Compound, Space group, Method, Remark, Result, measured
LiZn2InO4, #166, r²SCAN, -, magnetization M 0.00 Bohr magnetons per atom, -
MoTe2 monolayer/Pb(100), -, r2SCAN+rVV10 with HSE06 band edges, "this method failed a lab check: a barrier's change between two contacts, against spectra", electron Schottky barrier 0.453 eV; hole Schottky barrier 0.922 eV, -
TiO2(110) (rutile type) with a Fe(110) overlayer, -, r2SCAN+rVV10, -, interface spacing 1.37 Å, -
RhGe/AlAs(001), -, r²SCAN, -, interfacial energy γ 0.973 J m⁻², -
Ca3PN(110) on top of Si(110), -, r2SCAN+rVV10 with HSE06 band edges, -, valence band offset (Ca3PN relative to Si) 0.0758 eV; conduction band offset (Ca3PN relative to Si) 0.578 eV, -
CaO2(001)/ZnO(10-10) interface, -, r2SCAN+rVV10, -, work of interfacial separation 0.883 J m⁻²; shortest interfacial contact distance 2.36 Å; potential step due to the interface dipole -0.708 eV, -
bilayer with BiTeI on top of GaS, -, HSE06 with r2SCAN's spin-orbit shift, -, calculated bandgap of GaS 3.30 eV; calculated bandgap of BiTeI 1.17 eV, -
La2O2S(0001)/InSe(0001) [P63/mmc] interface, -, r2SCAN+rVV10, -, work of interfacial separation 0.409 J m⁻²; shortest interfacial contact distance 3.38 Å; potential step due to the interface dipole 0.0870 eV, -
NiGa/CdSe(0001), -, r2SCAN with HSE06 band edges, this method failed a lab check: a barrier's change between two contacts on one III–V crystal; this method failed a lab check: a barrier's change between two nitrides or other such compounds on Si or Ge, electron Schottky barrier -0.0412 eV; hole Schottky barrier 1.46 eV, -
Pt3Au on amorphous HfO2, -, r²SCAN, a learned potential made the glass; this method failed a lab check: effective work function on HfO₂, EWF 5.06 eV, -
Sc5Si3(10-10)/NiSb2(110) interface, -, r2SCAN+rVV10, -, work of interfacial separation 2.55 J m⁻²; shortest interfacial contact distance 2.29 Å; contact potential -1.41 eV, -
Tm(0001)/4H SiC(0001)A, -, r2SCAN+rVV10 with HSE06 band edges, this method failed a lab check: a barrier's change between two metals on one substrate; 4f levels left out, electron Schottky barrier 1.66 eV; hole Schottky barrier 1.49 eV, -
WNiP, #189, r²SCAN, -, rigidity modulus 92 GPa; elastic modulus (E) 248 GPa, -
Cd/SiGe(110), -, r²SCAN, -, interfacial energy γ 0.732 J m⁻², -
Mg2Zn2InNS4, Pca21, r²SCAN, -, crystallographic density Dx 3.67 g/cc; cohesive energy of the solid 3.56 eV per atom, -
SrCu2SiS4, #152, HSE06, -, calculated minimum vertical gap between the valence and conduction bands 3.30 eV; calculated SOC-corrected band gap 3.29 eV, "band gap = 3.04 eV (powder, 295 K, diffuse reflectance)"
TlF(100) on top of orthorhombic CsPbBr3(010), -, r2SCAN+rVV10 with HSE06 band edges, -, valence band offset (TlF relative to CsPbBr3) -0.609 eV; conduction band offset (TlF relative to CsPbBr3) 1.22 eV, -
MnTi3N4, #221, r²SCAN, -, magnetization M 0.44 Bohr magnetons per atom, -
"KMgF3(100)/orthorhombic perovskite BaTiO3(010) interface, fit 3", -, r2SCAN+rVV10, -, work of interfacial separation 0.858 J m⁻²; shortest interfacial contact distance 2.02 Å; potential step due to the interface dipole -0.0259 eV, -
SnS monolayer/Mo(111), -, r2SCAN+rVV10, the sheet didn't stay whole, unrelaxed work of adhesion 3.60 J m⁻²; interface distance d 1.44 Å; contact work function 4.09 eV; ΔE_vac on adding the sheet -0.199 eV, -
HfZr3Si8, #25, r²SCAN, -, crystallographic density Dx 5.64 g/cc; energy relative to the most stable decomposition products 2 meV/atom; cohesive energy of the solid 5.70 eV per atom; N(EF) 0.21 per eV per atom, -
cubic CuI(110) on top of Zn2SnO4(010) [spinel (110)], -, r2SCAN+rVV10 with HSE06 band edges, -, valence band offset (CuI relative to Zn2SnO4) 1.97 eV; conduction band offset (CuI relative to Zn2SnO4) 1.71 eV, -
Ag on amorphous HfO2, -, r2SCAN with HSE06 band edges, a learned potential made the glass; doubtful, hole Schottky barrier 3.87 eV, -
"rhombohedral Al2O3(11-23)/RbO(013) interface, fit 3", -, r2SCAN+rVV10, -, work of interfacial separation 1.32 J m⁻²; shortest interfacial contact distance 1.75 Å; potential step due to the interface dipole 2.54 eV, -